Computed values

When K₂BaSnI₆ [R3, #146] (+1.6% [112̄0] uniaxial strain) is calculated with DFT-PBEsol, the volume is 47.2 Å³ per atom.
Measurements on unstrained V3Ge (Pm-3n) find a volume of 13.69 Å³/atom (diffraction). When A15 V₃Ge [Pm3̄n, #223] (-1.5% [001] uniaxial strain) is calculated with HSE12s, the volume is 13.0 Å³ per atom.
We ran DFT-PBEsol on BaPdSiGe₂ [I4mm, #107] ((100) biaxial strain, ε = +1%) and found that its volume is 20.7 Å³ per atom.
When 1T-hafnium diselenide is calculated with SCAN+rVV10, the volume is 25.0 Å³ per atom.
When DyCuP₂ [I4̄m2, #119] is calculated with DFT-r2SCAN, the volume is 17.7 Å³ per atom.
We ran rev-vdW-DF2 on Mo2Rh [Fd-3m] and found that its volume is 15.6 Å³ per atom.
When CoIrSi₄ [R3̄m, #166] is calculated with HSEsol+SOC, the volume is 13.5 Å³ per atom.
When Hf₂RuZn [Fm3̄m, #225] is calculated with DFT-HSE06, the volume is 17.6 Å³ per atom.
We ran DFT-PBEsol on YWN₃ [Ama2, #40] and found that its volume is 14.6 Å³ per atom.
Experiment gives unstrained NbO (Pm-3m) a volume of 12.44 Å³/atom (diffraction). We ran SevenNet-0 (machine-learned potential) on niobium monoxide [Pm3̄m, #221] ((110) biaxial strain, ε = +2%) and found that its volume is 13.1 Å³ per atom.
When pseudocubic Si₃P₄ [P4̄3m, #215] ((110) biaxial strain, ε = +1.5%) is calculated with DFT-r2SCAN, the volume is 19.2 Å³ per atom.
When ScGeSe3 [R-3] is calculated with PET-OMAD-S+D3(BJ) (machine-learned potential), the volume is 22.5 Å³ per atom.